Calculated properties

ZrTi3Si3Ge (Pm, no. 6), V_Si (q = 0) (site 2 of 3), supercell size: 32 atoms, reference: pure elements by r²SCAN (remark: doubtful: it includes the strain energy of another functional's geometry) -> formation energy 2.32 eV
Ta3B2 (100) surface (P4/mbm, no. 127), d_slab = 12.4 Å by PBE -> density of states within about 0.2 eV of the Fermi level 0.493 states/eV per atom
FeNiB2 (Pmn21) by PBE -> volume 7.9 Å³/atom
ZrSn3GeC3 (R3m, no. 160) by PBE -> formation energy 0.56 eV/atom
SrCu2S2 (I4/mmm), (100) surface, 11.2 Å film by PET-OMat-S (machine-learned potential) -> surface energy 0.77 J/m2
W4TeS7, 2D form by RPBE (remark: doubtful: it includes the strain energy of another functional's geometry) -> energy of mixing from WTe2 and WS2 as such sheets -0.545 meV/atom
SnGeO4 (Pmn21, no. 31), Si_Sn, substituted fraction x = 1/4 by PBEsol -> theoretical widest gap near the Fermi level 1.347 eV, theoretical gap between filled and empty levels 1.347 eV
CdSnAs2 (R-3m), (11-20) surface, 4.0 Å film by LDA -> surface energy 0.49 J/m2
ZrSnS2Se2 (P3m1, no. 156), As_S (next to 3 Sn), substituted fraction x = 1/8 by PBE+D3(BJ) -> substitution energy 1.83 eV
Hf3TiC4 (Cmmm, no. 65), Mn_Ti, substituted fraction x = 1/4 by PBEsol (remark: doubtful) -> density of states within about 0.4 eV of the Fermi level 0.175 states/eV per atom, net spin moment of the cell 2.587 μB, largest spin moment on one atom 2.347 μB
SnGeSSe3 (P3m1, no. 156), P_Se (site 3 of 3), substituted fraction x = 1/12 by r²SCAN+D3(BJ) -> substitution energy 1.65 eV
PtNiGeSi (100) surface (Pmn21, no. 31), d_slab = 5.4 Å by PBE -> mean distance to the nearest neighbour 2.346 Å, distance between the film's outermost nuclei 3.541 Å, shortest distance between two atoms 2.292 Å
vacancy-ordered double perovskite Cs2SnCl6 (Fm-3m, no. 225) by HSE06@PBE -> theoretical band gap 3.97 eV; vs experiment: optical gap 4.39 eV (powder, UV-vis absorption edge)
HfO2 (100) surface (P42/nmc, no. 137), d_slab = 3.6 Å by HSE06@PBE -> electron affinity 1.59 eV; vs experiment: HfO2 (phase not stated): electron affinity 2.5 eV
GaAlO3 (R3, no. 146) by PBEsol -> theoretical widest gap near the Fermi level 3.987 eV, theoretical gap between filled and empty levels 3.987 eV; vs experiment: GaAlO3 (alloy, R-3c): band gap 6.45 eV (film, XPS energy-loss onset)
MgIn2Se4 (R-3m, no. 166), 2D form, 2-layer by PBE+D3(BJ) -> electron affinity 4.86 eV
GaS, 2D form by HSE06 -> theoretical widest gap near the Fermi level 3.270 eV, theoretical gap between filled and empty levels 3.270 eV
BaScGeH (P-6m2, no. 187), Cs_Ba, substituted fraction x = 1/8 by PW91 -> theoretical gap between filled and empty levels 0.000 eV
In2SeS (P1), neutral Se vacancy (site 2 of 4), 32-atom cell by revPBE+D3(BJ) -> theoretical widest gap near the Fermi level 0.540 eV, theoretical gap between filled and empty levels 0.540 eV
SnGe3 (P3m1, no. 156), V_Ge (q = 0) (next to 4 Ge), periodic cell with 36 atoms by LDA -> density of states within about 0.4 eV of the Fermi level 0.205 states/eV per atom
SiO2 (R32, no. 155) by PBE -> volume 16.4 Å³/atom; vs experiment: SiO2 (P3221): volume 12.57 Å³/atom (diffraction)
MnNiF4 (Cmmm), Cu substituting for Ni, 1 in 4 by LDA (remark: doubtful: it includes the strain energy of another functional's geometry) -> substitution energy 0.10 eV
MnWO4 (001) surface (P2/c, no. 13), d_slab = 5.0 Å by PBE -> ionization energy 5.65 eV
PdPtSbBi (P3m1, no. 156), Pt_Bi (q = 0), supercell size: 36 atoms, reference: pure elements by PBE -> formation energy 0.98 eV
TaTiP2 (P4/mmm, no. 123) by r²SCAN+rVV10 -> density of states within about 0.4 eV of the Fermi level 0.579 states/eV per atom
CoRu (110) surface (P4/mmm, no. 123), d_slab = 3.6 Å by MACE-MPA-0 (machine-learned potential) -> surface energy 2.31 J/m2
RhPbBi (Ima2, no. 46) by PBEsol -> density of states within about 0.2 eV of the Fermi level 0.579 states/eV per atom
PtPd2Ni3Si3 (Amm2), (010) surface, 21.3 Å film by PBEsol (remark: doubtful: it includes the strain energy of another functional's geometry) -> surface energy 2.13 J/m2
CdSnO3 (R32, no. 155), V_O (q = 0) (4-fold site), supercell size: 30 atoms, reference: pure elements by PBEsol -> formation energy 3.41 eV
TiVSiGe (Cm, no. 8) by PBEsol -> density of states within about 0.4 eV of the Fermi level 0.676 states/eV per atom, energy of mixing from TiVGe2 and TiVSi2 in the Pmm2 structure 11.46 meV/atom
Ag3Al4 (C2/m, no. 12) by EAM (force field) (remark: doubtful: it relaxed to a cell whose proportions differ from the given one's by over 8%) -> lowest optical phonon at the zone centre (negative if imaginary) 79.93 cm⁻¹
AuSbTe2 (R3m), (11-20) surface, 4.2 Å film by PBEsol -> electron affinity 3.88 eV